First-principles data

Crystal  Symmetry  Case  Functional  Remark  Result  experiment
magnesium metasilicate  R32  -  DFT-r2SCAN  -  density 3.86 g/cm³; energy above competing phases 216 meV/atom; cohesive energy 5.83 eV/atom  MgSiO3 (orthopyroxene, Pbca): density = 3.204 g/cm³
GaO(CO2)F  P63mc  -  r²SCAN+rVV10  -  volume 13 Å³ per atom  -
CuZr2N3  P63/mcm  -  DFT-r2SCAN  -  volume 13 Å³ per atom  -
NdCuMnTe3  Cmcm  -  DFT-r2SCAN  -  largest altermagnetic splitting 0.28 eV; mean altermagnetic splitting 0.059 eV; lead of the best altermagnetic order over the best other 0.2 meV per magnetic atom  -
Fe2WO6  R3m  -  DFT-r2SCAN  -  gain of a non-collinear order over the lowest collinear one 12.3 meV per magnetic atom; gain of a non-collinear order with the crystal held 22.7 meV per magnetic atom; gain of a non-coplanar order over the lowest flat or collinear one 0.0 meV per magnetic atom; gain of the lowest order found, collinear or not, over the try's own 12.4 meV per magnetic atom; angle between the nearest spins that lie on no one line 120 °; net moment per magnetic atom with spins free to turn 0.00 μB  -
Sn2OS3  P21/m  -  r²SCAN+rVV10  -  density 4.57 g/cm³; energy above competing phases 93 meV/atom; cohesive energy 3.96 eV/atom  -
PbCu2O2  C2/c  -  DFT-HSE06  -  calculated least direct gap 1.72 eV  band gap = 1.7 eV (powder, optical measurement)
Cs2LiCu3F12  R-3m  transition: Néel  HSE06 fit to orders  -  Curie-Weiss temperature by the fit to orders in HSE06 -327 K  -
SnS3  P21/m  -  the RPA on formation and cohesion (on r²SCAN's orbitals)  from white Sn  formation energy by the RPA -0.37 eV per atom  -
LiMnC  Pbcm  -  DFT-r2SCAN  -  bulk modulus 91 GPa  -
GaCl3  R-3c  -  DFT-HSE06  -  calculated least direct gap 3.00 eV; calculated band gap with spin-orbit coupling 2.99 eV  -
Nb2FeC  P63/mmc  -  DFT-r2SCAN  -  largest atomic moment 2.73 μB; magnetisation 0.44 T; size of the spin polarisation at Fermi level 10 %; lead of parallel spins over the best other order 12 meV per magnetic atom  -
Ba2NiSbO6  R-3m  -  DFT-r2SCAN  -  largest atomic moment 1.67 μB; magnetisation 0.00 T; lead of parallel spins over the best other order -14.7 meV per magnetic atom  -
MoAu3P2  P-6m2  -  r²SCAN+rVV10  -  formation energy -0.1 eV per atom  -
MgWN2  P63/mmc  -  AFQMC on the volume (with the RPA's size correction and r²SCAN's curve)  -  volume by AFQMC 9.66 Å³ per atom; bulk modulus by AFQMC 292 GPa  -
CuGaAs2Se2  Cm  -  DFT-r2SCAN  -  calculated band gap 0.5 eV  -
HoMnPS  P21/c  -  r²SCAN+rVV10  -  volume 19 Å³ per atom  -
K2MgPb  Cmcm  (110) surface  DFT-r2SCAN  -  surface energy 0.3 J/m²  -
ZnScN  Pbcm  -  DFT-r2SCAN  -  density 5.60 g/cm³; energy above competing phases 23 meV/atom; cohesive energy 4.86 eV/atom; states at Fermi level 0.09 per eV per atom  -
MnFe6(PO4)8  P1  -  r²SCAN+U  -  volume 12 Å³ per atom  -
Ni3BiN  P4/nmm  -  r²SCAN+rVV10  -  formation energy 0.0 eV per atom  -
ordered Hf0.5Ti0.5Fe2  F-43m  -  DFT-r2SCAN  -  bulk modulus 150 GPa  -
V3Tc3MnRu  R3m  (11-23) surface  r²SCAN+rVV10  -  surface energy 3.5 J/m²  -
Ti2WO7  Cmmm  -  r²SCAN+rVV10  -  magnetic moment 0.0 μB per atom  -
AgGeBr3  P1  -  AFQMC on cohesion (against r²SCAN+rVV10)  -  correction by AFQMC to the cohesive energy -0.07 eV per atom  -
U2TiC2  C2/m  -  DFT-r2SCAN  the magnetic order is undecided  largest atomic moment 0.10 μB; magnetisation 0.01 T; size of the spin polarisation at Fermi level 4 %; lead of parallel spins over the best other order 0.0 meV per magnetic atom  -
LaCu2MnFeTc3O12  P1  -  r²SCAN+U+rVV10  the magnetic order is undecided  magnetic moment 0.0 μB per atom  -
Sr3Ca5Mn8O24  Pm  -  DFT-r2SCAN  -  volume 11 Å³ per atom  -
MgPt3O6  Cmmm  -  DFT-r2SCAN  -  magnetic moment 0.0 μB per atom  -
Ta2Se5  C2/m  -  r²SCAN+rVV10  -  magnetic moment 0.0 μB per atom  -
Zn2MnO4  Imma  -  r²SCAN+U+rVV10  -  formation energy -1.8 eV per atom  -
Zn3Fe2GeS8  P-421c  -  DFT-r2SCAN  -  volume 21 Å³ per atom  -